BaSrCa<sub>2</sub>Sb<sub>2</sub>O in I4mm by r2SCAN+rVV10 and r2SCAN (remark: signs depend on the cell's orientation) => piezoelectric matrix element e<sub>15</sub> (stress-charge form) 0.10 C m⁻², piezoelectric matrix element e<sub>31</sub> (stress-charge form) 0.14 C m⁻², piezoelectric matrix element e<sub>33</sub> (stress-charge form) -0.94 C m⁻²
Sr<sub>4</sub>Zr<sub>4</sub>O<sub>11</sub> in P1, at 300 K by r2SCAN => κ<sub>L</sub>,a 2.3 W m-1 K-1, phonon thermal conductivity along b 2.2 W m-1 K-1, κ<sub>L</sub> along c 2.3 W m-1 K-1
VZn5 in Cmmm, V 2p core level, reference: vanadium, in space group 229 by r2SCAN => binding energy relative to the Fermi level 511.59 eV, chemical shift of the core level -0.51 eV, initial-state core-level shift 0.28 eV, final-state contribution to the CLS -0.80 eV
Zn(N<sub>3</sub>)<sub>2</sub> in P2<sub>1</sub>/c by r2SCAN+rVV10 and r2SCAN => wavenumber of the most intense infrared band 2212 1/cm, I<sub>IR</sub> of the strongest band 1804 km/mol, total infrared intensity 3870 km/mol, frequency of the highest polar LO mode 2275 1/cm
CaTiO3 in Cmcm by HSE06 => optical dielectric constant 5.03, index of refraction 2.24, birefringence δ 0.011, below-bandgap Fresnel reflectance 0.147, electronic polarisability 7.65 Å³ per formula unit [lab value: CaTiO3 (Pnma): electronic permittivity 6 (300 K); CaTiO3 (perovskite, Pnma): refractive index 2.38 (at 589 nm, single value), size of the birefringence 0.017 (at 589 nm)]
Ba<sub>2</sub>MgGa<sub>2</sub>P<sub>4</sub> in C2/m by r2SCAN => one-dimensional r.m.s. amplitude of vibration of barium atoms at 0 K 0.042 Å, one-dimensional r.m.s. amplitude of vibration of magnesium atoms at 0 K 0.070 Å, one-dimensional r.m.s. amplitude of vibration of gallium atoms at 0 K 0.045 Å, one-dimensional r.m.s. amplitude of vibration of phosphorus atoms at 0 K 0.053 Å
Rb<sub>2</sub>SrP<sub>2</sub>O<sub>7</sub> in C2/c by r2SCAN => V/N 16.3 Å3/atom [lab value: volume 16.19 Å³/atom (diffraction)]
Mg<sub>2</sub>HgS<sub>3</sub> in Fdd2, at 300 K by r2SCAN => frequency at 50% cumulative lattice thermal conductivity 26 1/cm, frequency at 90% cumulative lattice thermal conductivity 150 1/cm